Computed values

crystal  space group  system  method  remark  computed energy gap [eV]  observed
orthorhombic Ba2BiInS5  Cmc21, no. 36  on the r2SCAN+rVV10 structure  r2SCAN0  -  3.15  optical gap 1.55 eV (powder, 298 K, diffuse reflectance)
Bi4O3(BO3)2  P21/c  -  PBEsol  -  2.85  band gap 3.02 eV
Mg48Si34O85(OH)62  Pm  -  r2SCAN0  -  7.52  -
monoclinic Cs2Hg3I8  Cm, no. 8  -  HSE06, corrected for spin-orbit coupling  it relaxed far from the starting structure  2.54  -
rhombohedral CoCO3  R-3c, no. 167  -  HSE06+D3  D3 may have made this false  4.39  -
rutile RuO2  -  -  revPBE  -  0.00  band gap 0 eV (rutile, metallic, no gap)
lacunar spinel AlV4S8  F-43m, no. 216  -  r²SCAN  -  0.00  -
carlinite (Tl2S)  -  on the r2SCAN+rVV10 structure  HSE06  -  1.35  band gap 1.12 eV (anti-CdI2-type superstructure, optical absorption)